Lattice constant c: calculated and measured

RbNiCl3 (P63/mmc): calculated: DFT-r2SCAN 5.884 Å; DFT-PBE 5.97 Å; DFT-PBEsol 5.811 Å | experiment: 5.9 Å (298 K)
LaRhC2 (P41): calculated: DFT-r2SCAN 15.32 Å | experiment: 15.331 Å (tetragonal CeRhC2-type, powder XRD)
SrAl4 (I4/mmm): calculated: DFT-r2SCAN 11.23 Å; DFT-PBE 11.26 Å; DFT-PBEsol 11.2 Å | experiment: 11.276 Å (single crystal, 293 K, single-crystal X-ray diffraction); 11.187 Å (single crystal, single-crystal X-ray diffraction); 11.209 Å; 11.1 Å (tetragonal)
Lu3Ni7B2 (P63/mmc): calculated: DFT-PBE 14.2 Å | experiment: 14.18 Å (298 K)
YbNiAl (P-62m): calculated: DFT-r2SCAN 3.939 Å | experiment: 3.774 Å (hexagonal ZrNiAl type, 300 K, powder XRD)
Cu2Sb-type MnAlGe (P4/nmm): calculated: DFT-PBEsol 5.829 Å; DFT-r2SCAN 5.978 Å; DFT-PBE 5.921 Å | experiment: 5.93 Å (Cu2Sb type); 5.933 Å (Cu2Sb type)
YGa6 (P4/nbm): calculated: DFT-PBEsol 7.507 Å; DFT-r2SCAN 7.514 Å | experiment: 7.549 Å (diffraction)
NS2 (P42nm): calculated: r2SCAN+D3(BJ) 3.748 Å | experiment: 3.836 Å (single crystal, single-crystal X-ray diffraction)
CeNiB4 (I4/mmm): calculated: DFT-PBEsol 8.53 Å; DFT-r2SCAN 8.572 Å | experiment: 8.6 Å (298 K)
tetragonal CsHF2: calculated: DFT-PBE 7.905 Å | experiment: 7.84 Å (α, 313 K)
YAg2 (I4/mmm): calculated: DFT-HSE06 9.264 Å; DFT-r2SCAN 9.228 Å; optB86b-vdW 9.168 Å; DFT (LDA) 8.996 Å; DFT-PBEsol 9.114 Å | experiment: 9.201 Å (MoSi2 type)
KSnAs (P63mc): calculated: DFT-PBEsol 12.73 Å; DFT-r2SCAN 12.81 Å | experiment: 12.816 Å (diffraction); 12.824 Å (298 K, powder XRD)
MgNd2Cu2 (P4/mbm): calculated: DFT-PBEsol 3.884 Å | experiment: 3.84 Å (diffraction)
SrNi4Sn2 (I4/mcm): calculated: DFT-r2SCAN 7.726 Å; DFT-PBE 7.784 Å | experiment: 7.748 Å (cell quoted from ICSD entry 418131)
H2O (I41/amd): calculated: r2SCAN+D3(BJ) 6.666 Å | experiment: 6.803 Å (diffraction)
MoAl5 (P321): calculated: DFT-r2SCAN 43.84 Å | experiment: 43.98 Å (diffraction)